Q: What does DFT-HSE06 give for a sheet of SnSSe?
A: The a-axis lattice constant is 3.744 Å, the unit cell dimension b is 6.471 Å and the height difference Δz between the highest and lowest atoms is 3.191 Å.

Task: estimate the r2SCAN-L result for Cr2Hf4CN5 (space group P-3m1, trigonal).
Answer: D(E) averaged from about 0.4 eV below to about 0.4 eV above EF 0.249 states/eV per atom, spin polarisation near the Fermi level -24.15 % and largest local spin magnetic moment μ_spin 2.347 Bohr magnetons

Q: What does MS-PBEl give for BiNi2SbP2 (space group P21, monoclinic) (remark: doubtful: it includes the strain energy of another functional's geometry)?
A: The formation energy per atom is -0.15 eV atom⁻¹.

Task: estimate the DFT-r2SCAN result for a neutral missing tin atom (VSn) (site 2 of 3) in Sn3Ge13 (space group Cm, monoclinic) (32-atom supercell, Sn-rich conditions).
Answer: formation energy E_f 1.81 eV

Q: What does DFT-HSE06 give for In2Si2O7 (space group C2/m)?
A: The calculated largest spacing between adjacent energy levels near the Fermi level is 4.743 eV and the calculated occupied-unoccupied gap is 4.743 eV.

Task: estimate the r2SCAN+D3(BJ) result for the (11-20) facet of Rh4TiMg3 (space group R-3m, rhombohedral) (6.5 Å thick).
Answer: calculated energy band gap 0.00 eV

Q: What does DFT-PBEsol give for BaInTaO5 (space group C2/c) (remark: without LO-TO splitting)?
A: The highest Γ-point phonon frequency is 855 cm-1.

Task: estimate the PBEsol+D3(BJ) result for Ga3Sr3Si2SbO14 (space group P321, trigonal).
Answer: calculated largest spacing between adjacent energy levels near the Fermi level 3.638 eV and calculated occupied-unoccupied gap 3.638 eV

Q: What does r2SCAN+rVV10 give for the (110) facet of Ni5Pt (space group P4/mmm, tetragonal) (3.6 Å thick)?
A: The calculated energy band gap is 0.00 eV.

Task: estimate the HSE06+D3(BJ) result for Ti3Se3S2Te (space group Cm, monoclinic) (remark: doubtful: it includes the strain energy of another functional's geometry).
Answer: formation energy per atom -1.28 eV atom⁻¹

Q: What does PET-OMat-S (machine-learned potential) give for Cu4PdNiSi2 (space group Cmmm, orthorhombic)?
A: The cell volume per atom is 12.2 Å^3/atom.

Task: estimate the PET-OMat-S (machine-learned potential) result for GaMn3Hf3Sb2 (space group P-62m, hexagonal).
Answer: G_Hill 10.10 GPa, Hill-averaged Young's modulus 29.48 GPa, C11 151.9 GPa, C12 137.9 GPa, C13 105.1 GPa and C33 123.9 GPa

Q: What does HSE12s give for Pt11PdTe6 (space group P1, triclinic) (distant dopant pair)?
A: The D(E) averaged from about 0.4 eV below to about 0.4 eV above EF is 0.366 states/eV per atom.

Task: estimate the DFT-PBEsol result for ZrSnO4 (space group C2/c).
Answer: calculated energy band gap 3.26 eV

Task: estimate the DFT (LDA) result for the (110) facet of SnV2 (space group I4/mmm, tetragonal) (11.4 Å thick) (remark: doubtful: it includes the strain energy of another functional's geometry).
Answer: γ_surf 1.76 J/m^2

Q: What does DFT-HSE06 give for a lithium atom occupying a silicon lattice site (LiSi) (9-fold site) in Pt2Si (space group P31m, trigonal) (1/9 substitution)?
A: The D(E) averaged from about 0.4 eV below to about 0.4 eV above EF is 0.241 states/eV per atom.

Q: What does DFT (LDA) give for a neutral zirconium-on-bismuth antisite defect (ZrBi) (site 2 of 2) in ZrBi2CaO6 (space group R3, rhombohedral) (supercell size: 30 atoms) (remark: doubtful: differences from other cells or methods may come from unequal k-meshes, smearings or other settings)?
A: The largest local spin magnetic moment μ_spin is 0.356 Bohr magnetons.

Task: estimate the DFT-PBEsol result for ZnNi2SrF8 (space group Cmmm, orthorhombic).
Answer: ΘD (elastic) 359.1 K

Task: estimate the TASK result for CuBS2 (space group P21, monoclinic).
Answer: calculated energy band gap 1.45 eV
As measured, CuBS2 (I-42d) has a band gap of 3.61 eV (powder, UV-Vis diffuse reflectance).

Task: estimate the BEEF-vdW result for the (100) facet of Al5P2As3 (space group C2, monoclinic) (8.8 Å thick).
Answer: CBM depth below vacuum 4.72 eV

Task: estimate the DFT (LDA) result for a neutral Cu vacancy (site 1 of 2) in CaMg6Cu6 (space group C2/m) (26-atom cell).
Answer: D(E) averaged from about 0.4 eV below to about 0.4 eV above EF 0.406 states/eV per atom

Task: estimate the DFT-r2SCAN result for Ta substituting for Y in YB2C2 (space group I4/mcm) (1 in 8).
Answer: substitution energy E_sub 4.05 eV

Task: estimate the MACE-MPA-0 (machine-learned potential) result for InCu7O4 (space group C2/m).
Answer: G_Hill 8.01 GPa, Hill-averaged Young's modulus 23.08 GPa and Poisson's ratio (Hill) 0.441

Q: What does HISS give for a thin (110)-oriented layer of AlCuPtMn (~11 Å thick)?
A: The net magnetic moment μ is 1.12 μB per atom.

Task: estimate the DFT-r2SCAN result for Bi3In3S8 (space group R-3m, rhombohedral).
Answer: cell volume per atom 26.9 Å^3/atom

Task: estimate the HSE03 result for a thin (110)-oriented layer of ZrPbF6 (t ≈ 9 Å, outermost F atoms replaced with H).
Answer: CBM depth below vacuum 2.74 eV

Q: What does DFT-r2SCAN give for the (010) surface of Cs2SiH2F4 (space group C2/m) (8.8 Å film)?
A: The CBM depth below vacuum is 1.32 eV.

Task: estimate the DFT-r2SCAN result for the (110) facet of Ta3HfSi2 (space group Fmm2, orthorhombic) (4.4 Å thick).
Answer: vacuum work function 3.98 eV

Task: estimate the DFT (LDA) result for the (110) facet of Pt3Co (space group P4/mmm, tetragonal) (7.7 Å thick) (remark: doubtful).
Answer: net magnetic moment μ 0.67 μB per atom

Q: What does DFT-HSE06 give for a neutral missing nitrogen atom (VN) in Ti4PbZnN2 (space group P-6m2, hexagonal) (supercell size: 32 atoms, reference: pure elements) (remark: doubtful: it includes the strain energy of another functional's geometry)?
A: The formation energy E_f is 4.41 eV.

Q: What does rev-vdW-DF2 give for Y2CBrCl (space group P1, triclinic)?
A: The formation energy per atom is -1.64 eV atom⁻¹.

Task: estimate the BEEF-vdW result for a neutral missing yttrium atom (VY) in Zn2AgY3Mg3 (space group P31m, trigonal) (supercell size: 27 atoms, reference: pure elements).
Answer: formation energy E_f 2.38 eV